Calculated properties

rev-vdW-DF2 predicts that HfTaZn in Ima2 has a D(E) averaged from about 0.2 eV below to about 0.2 eV above E_F of 0.786 states/eV per atom. DFT (PBEsol) predicts that InBN2 in P-4m2, No. 115 has a formation energy from the elements of -0.12 eV per atom. vdW-DF3-opt2 gives PtS2Cl2 in C2/m, No. 12 (remark: without LO-TO splitting) a highest phonon wavenumber at q = 0 (without LO–TO splitting) of 428 cm^-1. DFT (r2SCAN) predicts that ScCu2GaO4 in P-3m1, No. 164 has a CBM effective mass of 0.49 m₀. DFT (PBEsol) predicts that YTaGe in P4/nmm, No. 129 (at the lattice parameters of YZrGe) has a ρλ along the c-axis of 28.20 10⁻¹⁶ Ω m². MS-B86bl predicts that Al6Si5 in R-3c (-1.6% biaxial strain in the (0001) plane) has an elastic strain energy of 5.232 meV/atom and a mean in-plane stress (negative in compression) of -2.724 GPa. DFT (r2SCAN) gives BaHfV2O8 in P-3m1, No. 164 (under biaxial strain of +2% in the (10-10) plane, other dimensions fixed) an elastic strain energy of 6.114 meV/atom and a mean in-plane stress (negative in compression) of 2.819 GPa. WC gives LaYO3 in P-6m2 a mean atomic volume of 20.2 Å^3/atom. When unstrained Ni2SiO4 (spinel, Fd-3m) is measured, the highest zone-centre phonon is 849 cm⁻¹ (Raman). hybrid DFT (HSE06) predicts that dinickel orthosilicate spinel (biaxially strained by +1.5% in the (111) plane) (remark: without LO-TO splitting) has a highest phonon wavenumber at q = 0 (without LO–TO splitting) of 832 cm^-1. r2SCAN+SOC gives ordered CdSiP0.5SbAs0.5 in C2, No. 5 a CBM effective mass of 0.09 m₀. DFT (PBEsol) predicts that In2Ga2BAs5 in I-4m2 (remark: without LO-TO splitting) has a highest phonon wavenumber at q = 0 (without LO–TO splitting) of 515 cm^-1. OFR2 predicts that Cd2ZnTe3 in P3m1, No. 156 has a calculated minimum direct energy gap of 0.939 eV. DFT (r2SCAN) predicts that ScTiP2 in I41/amd, No. 141 has a ρ(300 K) of 39.3 μΩ cm. hybrid DFT (HSE06) gives MgGd3O in R-3m, No. 166 a formation energy from the elements of -1.14 eV per atom. DFT (r2SCAN) gives ScTiCu2 in Pmma, No. 51 a D(E) averaged from about 0.2 eV below to about 0.2 eV above E_F of 0.730 states/eV per atom, a DOS spin polarization near E_F of 22.21 % and a maximum site-projected spin moment of 0.346 Bohr magnetons. SevenNet-0 (machine-learned potential) predicts that Sr2CaPd3Si6 in C2/m has a lowest zone-centre optic mode frequency (negative when imaginary) of 39.09 cm^-1. hybrid DFT (HSE06) gives TaMoNiAl in F-43m, No. 216 a bulk modulus B_0 of 200 GPa. HSE12s gives Sr2Zn2Al in Immm, No. 71 a lowest zone-centre optic mode frequency (negative when imaginary) of 81.46 cm^-1. CAM-B3LYP predicts that Sn2TiS2Se4 in P-3m1, No. 164 has a calculated minimum direct energy gap of 3.226 eV. optB86b-vdW gives MnZnSe2 in P-4m2 (remark: not the ground state) a lowest zone-centre optic mode frequency (negative when imaginary) of 85.58 cm^-1. MS0 predicts that CaMg2Hg2 in I4/mmm, No. 139 has a mean atomic volume of 24.6 Å^3/atom. PET-OMat-S (machine-learned potential) predicts that Ti2Bi in I4/mmm, No. 139 (biaxially strained by +3% in the (100) plane) has a lowest zone-centre optic mode frequency (negative when imaginary) of 55.87 cm^-1. Experiment gives ScVO4 (I41/amd) a volume of 11.79 Å³/atom (296 K, diffraction). DFT (PBEsol) predicts that zircon-type scandium orthovanadate has a mean atomic volume of 11.6 Å^3/atom. DFT (r2SCAN) gives Ag2AlGaO4 in P-6m2 (2 + 2 superlattice) a formation energy from the elements of -1.83 eV per atom. hybrid DFT (HSE06) gives NbNi2Al3 in P4/mmm a calculated band gap of 0.00 eV. r2SCAN+D3(BJ) predicts that ZrTeS4 in P2/m has a formation energy from the elements of -0.94 eV per atom. DFT (r2SCAN) gives Ca2ThS4 in Cmmm (-4.5% uniaxial strain along [001]) an elastic strain energy of 16.90 meV/atom and a stress along the uniaxial loading direction (positive for tension) of -4.373 GPa. DFT (PBEsol) gives ordered In0.8Ga0.2P0.2As0.8 in R3m, No. 160 a lowest zone-centre optic mode frequency (negative when imaginary) of 32.45 cm^-1. DFT (PBEsol) gives LaNiZn4 in P-6m2, No. 187 a ρ(300 K) of 31.1 μΩ cm. MACE-MPA-0 (machine-learned potential) gives ZnBe4Se2Te3 in I-4m2 a mean atomic volume of 21.9 Å^3/atom. DFT (PBEsol) gives ScPdSn in P63mc, No. 186 a mean atomic volume of 19.2 Å^3/atom. PET-OMAD-S (machine-learned potential) gives In4AlGaAs4Sb2 in P1, No. 1 a mean atomic volume of 28.2 Å^3/atom.